DFT results

We ran PBEsol on the orthorhombic SnSTe(110) surface (Imma) (8.3 Å film) and found that its ionization potential is 5.47 eV. We ran MS-B86bl on substitutional lead on the bismuth site (Pb_Bi) in cubic Fr₂AgBiI₆ (Fm3̄m) (1 in 4) (remark: doubtful) and found that its computed widest gap near the Fermi level is 0.502 eV. We ran WC on MgCdZn2O4 (Pmm2) and found that its computed widest gap near the Fermi level is 0.671 eV and its computed gap between filled and empty levels is 0.671 eV. We ran HSE06 on the hexagonal Hf₃PtAl₃Ge₂(101̄0) surface (P6̄2m) (11.7 Å film) and found that its computed band gap is 0.00 eV. We ran r2SCAN+D3(BJ)+SOC on substitutional antimony on the tellurium site (Sb_Te) (next to 1 Hg and 3 Zn) in monoclinic HgZnSTe (P2) (1 in 6) (remark: doubtful: it includes the strain energy of another functional's geometry) and found that its substitution energy is 1.36 eV. We ran r2SCAN on Hg substituting for Cd (next to 3 S and 1 Se) in Cd6S4SeTe (R3) (1 in 12) and found that its substitution energy is 1.17 eV. When Zn substituting for Cu in 2H-CuAlO2 (P63/mmc) (1 in 8) is calculated with HSE06 (remark: doubtful: it includes the strain energy of another functional's geometry), the substitution energy is 1.10 eV. We ran r2SCAN on the tetragonal TiNb₂Ru₃(110) surface (P4/mmm) (6.4 Å film) and found that its density of states within about 0.2 eV of the Fermi level is 0.757 states/eV per atom. We ran OFR2 on the tetragonal La₂SbO₂(101) surface (I4/mmm) (7.7 Å film) and found that its computed band gap is 0.00 eV. In experiments on La2SbO2 (anti-ThCr2Si2 type tetragonal, I4/mmm), the band gap is 0.17 eV (film, optical absorption). We ran HSE06 on the hexagonal Sc₃Rh₂In₃(101̄0) surface (P6̄2m) (6.4 Å film) and found that its work function is 3.64 eV. We ran PET-MAD-S 1.6 (machine-learned potential) on substitutional sulfur on the phosphorus site (S_P) (site 1 of 2) in hexagonal Sc₄P₃Te (P6₃/mmc) (1 in 18) and found that its substitution energy is -0.99 eV. We ran r2SCAN on the (100) surface of HfFeGe (I4/mmm) (3.7 Å film) and found that its density of states within about 0.2 eV of the Fermi level is 0.921 states/eV per atom, its spin polarisation near the Fermi level is -31.05 % and its largest spin moment on one atom is 2.273 μB. We ran PET-OMat-S (machine-learned potential) on the neutral rhodium vacancy (V_Rh) in tetragonal RuRh₂ (I4/mmm) (27-atom cell, Ru-rich) and found that its formation energy is 2.37 eV. We ran CAM-B3LYP on CuAuAl2Se4 (I-4) and found that its volume is 23.3 Å³ per atom. We ran PBEsol+SOC on trigonal LiCeCu₂P₂ (P3̄m1) and found that its net magnetic moment is 0.12 μB per atom. We ran r2SCAN on the cubic YScPt₂(110) surface (Fm3̄m) (4.8 Å film) and found that its work function is 3.09 eV. When a neutral Se vacancy (site 1 of 2) in Ag2Ga2Se3Po (C2) (32-atom cell, from the pure elements) is calculated with HSE06, the formation energy is 2.46 eV. When substitutional silicon on the arsenic site (Si_As) (site 1 of 2) in monoclinic Cd₂Ge₂PAs₃ (C2) (1 in 12) is calculated with SOGGA11-X, the net spin moment of the cell is 0.999 μB and the largest spin moment on one atom is 0.191 μB. When the monoclinic ordered Sc₀.₅Ga₀.₅N(010) surface (Cm) (5.1 Å film) is calculated with SG4 (remark: doubtful: it includes the strain energy of another functional's geometry), the surface energy is 1.50 J/m². When substitutional zirconium on the aluminum site (Zr_Al) in high-temperature hexagonal barium aluminum oxide (1 in 12) is calculated with AM05 (remark: doubtful: it includes the strain energy of another functional's geometry), the substitution energy is 1.58 eV. When monoclinic Ta₁₆AgAu (C2/m) is calculated with PET-OMat-S (machine-learned potential), the volume is 18.2 Å³ per atom. When substitutional hafnium on the palladium site (Hf_Pd) in B20 PdAl (1 in 16) is calculated with HSE06 (remark: doubtful), the substitution energy is 2.65 eV. We ran PET-OMAD-S (machine-learned potential) on Mo3GeSi5 (Imm2) and found that its formation energy is -0.53 eV per atom. We ran r2SCAN on cubic AuCr₄GaS₈ (F4̄3m) (remark: not the ground state) and found that its largest spin moment on one atom is 2.892 μB.